DFT results

Compound & Space group & Case & Method & Remark & Result & experiment \\
\hline
ordered Sn$_{0.25}$Si$_{0.25}$Ge$_{0.5}$ & Cm, monoclinic & (001) plane strained biaxially by -1% & r²SCAN & - & strain energy E$_{s}$ 2.295 meV per atom; direction-averaged in-plane stress σ$_{ip}$ (positive for tension) -1.416 GPa & - \\
Co3NiSi4 & R3 & at 1.5 GPa & PBEsol & - & relative volume change -0.629 % & - \\
ordered Sn$_{1.5}$Ge$_{0.5}$SiN$_{4}$ & Pm, monoclinic & (001) plane strained biaxially by +1.5% & PBE & - & strain energy E$_{s}$ 3.756 meV per atom; direction-averaged in-plane stress σ$_{ip}$ (positive for tension) 3.007 GPa & - \\
NaCl-type BrRb & - & (110) plane strained biaxially by +1.5% & r²SCAN & - & CBM effective mass 0.39 m₀ & - \\
FeV & Pm$\bar{3}$m, cubic & - & PBEsol & - & cell volume per atom 11.4 Å^3/atom & volume = 12.32 Å³/atom (diffraction) \\
HfO$_{6}$PbSr$_{2}$ & Pmm2, orthorhombic & - & PBEsol & doubtful & harmonic average of the effective mass of holes over crystal directions 1.305 m₀ & - \\
YAlGa2N4 & R3m & - & PET-MAD-S 1.6 (machine-learned potential) & without LO-TO splitting & ω$_{max}$(Γ) 720 cm⁻¹ & - \\
AlO$_{7}$ScSi$_{2}$ & C2, monoclinic & - & LDA & doubtful & harmonic average of the effective mass of holes over crystal directions 2.671 m₀ & - \\